pyrite-type silica by HSE06 (remark: doubtful: it includes the strain energy of another functional's geometry) => formation energy -2.4 eV/atom; vs expt.: SiO2 (phase not stated): formation enthalpy = -910.7 kJ/mol (298 K)
NbTaGe [P4/nmm] by OFR2 => formation energy -0.3 eV/atom
AlKSe2 [I-42d, No. 122], at p = 2 GPa by HSE06 => computed band gap 3.8 eV
Cd4SSe2Te [Pmm2], at 2 GPa by r2SCAN => lattice constant a 4.322 Å, lattice constant b 8.661 Å, lattice constant c 6.063 Å, density 5.614 g/cm³, mean distance to the nearest neighbour 2.598 Å, mean distance from the Cd site to its 4 nearest neighbours 2.646 Å
Pt2Sn3 [P21/m, No. 11], (010)-plane biaxial strain: -1.5% by BEEF-vdW => volume 24 Å³/atom; vs expt.: unstrained Pt2Sn3 (P63/mmc): volume = 21.08 Å³/atom (diffraction)
O6RuSrTe [P312, No. 149] by SCAN0 => computed band gap 3.2 eV
CrB-type niobium monoboride [Cmcm, No. 63] by rSCAN => density of states within about 0.2 eV of the Fermi level 0.230 states/eV per atom, mean Fermi velocity 6.118 10⁵ m/s
CaGaPd [P21/c, No. 14], (100)-plane biaxial strain: +3% by r2SCAN => lattice constant a 5.794 Å, lattice constant b 5.971 Å, lattice constant c 8.168 Å, density 5.607 g/cm³, mean distance to the nearest neighbour 2.660 Å, shortest distance from Ga to its first shell of neighbours 2.483 Å
Mn2Fe2PdNi3 [C2/m] by PET-OMat-S (machine-learned potential) => bulk modulus 122 GPa
AgGa5In [P4/mmm, No. 123], ε_biax = +2.4% in the (110) plane, all other strains zero by HSEsol+SOC (remark: doubtful) => energy relative to the unstrained cell 6.956 meV/atom
B4MgMn2W [Pmmm, No. 47], keeping the MgCrMn2B4 lattice by PBEsol => density of states within about 0.2 eV of the Fermi level 0.443 states/eV per atom, shear modulus (Hill average) 174.4 GPa, Young's modulus (Hill average) 431.3 GPa, Poisson's ratio (Hill average) 0.236, longitudinal speed of sound in a polycrystal 7.737 km/s, transverse speed of sound in a polycrystal 4.545 km/s
CrHfNi6 [Pmm2, No. 25] by PBEsol => formation energy -0.2 eV/atom
Al4As3In2P3 [P3m1, No. 156], (0001)-plane biaxial strain: -0.75% by HSE06 => volume 23 Å³/atom
BiCu2Sn [P-3m1, No. 164], P-3m1-type order, 25% pairs of dissimilar atoms by r2SCAN => density 9.434 g/cm³, mean distance to the nearest neighbour 2.649 Å, lattice constant a 4.247 Å, lattice constant c 20.50 Å
MgHg2Zn2Se5 [C2221] by r2SCAN => mean electron effective mass 0.09 m_e
Ag2AuGaF6 [C2/m] by PBEsol => formation energy -1.5 eV/atom